Simulation summary

crystal  space group  case  functional  remark  computed band gap [eV]  observed
VWCr₂N₂ (vanadium tungsten chromium nitride)  P4mm  -  r²SCAN  doubtful  0.00  -
ordered LiCl₀.₅I₀.₅  R3̄m  -3.6% equibiaxial strain in (101̄0)  HSE06@PBE  -  4.09  -
MgZn₂O₃ (magnesium zinc oxide)  P3m1  -0.75% equibiaxial strain in (0001)  GGA-PBE  -  1.22  MgZn2O3 (alloy, P63mc): band gap 3.99 eV (film, optical transmission)
ordered Pt₂Ge₀.₅Si₀.₅  P6̄m2  same cell size and shape as Ru₄GeSi  r²SCAN  -  0.00  -
ordered Si₀.₅Ge₀.₅  P2₁/m  +2% equibiaxial strain in (001)  GW (G0W0 from PBEsol)  -  0.79  Si0.5Ge0.5 (alloy, amorphous): optical gap 1.45 eV (film, hydrogenated a-Si,Ge:H, about 50 at.% Ge, glow discharge, Tauc plot)
NaLiTaNbO6  R3  -  HSE06@PBE  -  5.09  -
PtSTe  R3m  -  WC  -  0.00  -
InAlPSb  R3m  -1.2% biaxial strain in the (0001) plane  GGA-PBEsol  -  0.00  -
MgV₂O₆ (magnesium vanadium oxide)  Fm3̄m  -  HSEsol  -  0.85  -
GaAl3O6  Cm  +0.8% uniaxial strain along [001]  HSE06@PBE  -  5.65  GaAl3O6 (alloy, R-3c): band gap 7.88 eV (film, XPS energy-loss onset)
In3GaSe3S  P3m1  +2.25% shear strain between [1-100] and [0001]  HSE  -  1.33  -
Ti₄AlC₂Sn  P6̄m2  strained +4.5% in shear between [112̄0] and [0001]  GGA-PBEsol  -  0.00  -
In₂AlSb₂As  P3m1  -  revTPSS  -  0.00  -
ScCu2AlO4  P-3m1  -  WC  -  1.87  -
GeZnO₂  P2₁/m  -  HSE  -  1.92  -
Au₃PTe₄  I4̄2m  -  HSEsol  -  0.00  -
Sc-V-Sn compound ScVSn₂  Pmn2₁  non-spin-polarized  GGA-PBEsol  -  0.00  -
ordered Sb₂S₁.₅Te₁.₅  C2/m  -  GGA-PBE  -  0.00  -
InAlO₃ (indium aluminum oxide)  R32  under biaxial strain of +1% in the (0001) plane, other dimensions fixed  HSE06@PBE  -  3.98  -
rock-salt BaSe  Fm-3m  +1.5% biaxial strain in the (001) plane, other dimensions held  HSE06@PBE  -  2.75  unstrained BaSe (Fm-3m): band gap 3.7 eV
MgZn₅O₆ (magnesium zinc oxide)  P31m  -  PBE0@PBE  -  3.61  -
TiMoSi4  Amm2  +2.4% biaxial strain in the (100) plane  GGA-PBEsol  -  0.00  -
2H-SiC  P6₃mc  uniaxial strain ∥ [11̄00]: +1.2%  GLLB-SC  -  3.82  unstrained SiC (2H, P63mc): band gap 3.2 eV
ordered Hf₀.₅Zr₀.₅O₂  P2₁/m  -  RPBE  -  4.34  -